Q: What does r2SCAN give for a (101)-oriented scheelite-type CaWO₄ surface (film thickness 4.7 Å)?
A: The ionization energy is 7.56 eV.

Q: What does r²SCAN+D3(BJ) give for a (11-20)-oriented CdS surface (#160) (film thickness 6.2 Å)?
A: The ionization energy is 6.24 eV.
In the lab, CdS (P63mc) shows an ionisation energy of 7.26 eV (photoemission).

Q: What does HSE06 give for a (110)-oriented Ag₂PdO₂ surface (#12) (film thickness 8.5 Å)?
A: The ionization energy is 6.03 eV.

Task: estimate the HSE06 result for a (001)-oriented CsAuSe₃ surface (#15) (film thickness 10.6 Å).
Answer: ionization energy 5.48 eV

Q: What does rSCAN give for a (100)-oriented RuPS surface (#14) (film thickness 16.0 Å)?
A: The ionization energy is 5.38 eV.

Task: estimate the r2SCAN result for the (111) facet of ceria (CeO₂) (#225) (film thickness 12.5 Å).
Answer: ionization energy 6.56 eV
Experimentally, CeO2 (Fm-3m) has an ionisation energy of 7.7 eV (film, (111) face, photoelectron spectroscopy).

Task: estimate the optB88-vdW result for the (110) surface of NaLiZnSe2 (C2/m) (15.2 Å film).
Answer: ionization energy 5.27 eV

Task: estimate the r²SCAN+SOC result for the (100) surface of CaPdBN (P4/nmm) (13.1 Å film).
Answer: ionization energy 3.24 eV

Task: estimate the PBEsol result for the (110) surface of NaH3ZnO3 (P42bc) (7.6 Å film).
Answer: ionization energy 6.20 eV

Q: What does HISS+SOC give for a (100)-oriented In₂TeS₄ surface (#87) (film thickness 7.3 Å)?
A: The ionization energy is 6.93 eV.

Task: estimate the BEEF-vdW result for a (100)-oriented RbNa₂TaSe₄ surface (#121) (film thickness 7.5 Å).
Answer: ionization energy 5.91 eV

Task: estimate the r2SCAN result for a (010)-oriented monoclinic fergusonite LuNbO₄ surface (film thickness 5.4 Å).
Answer: ionization energy 7.48 eV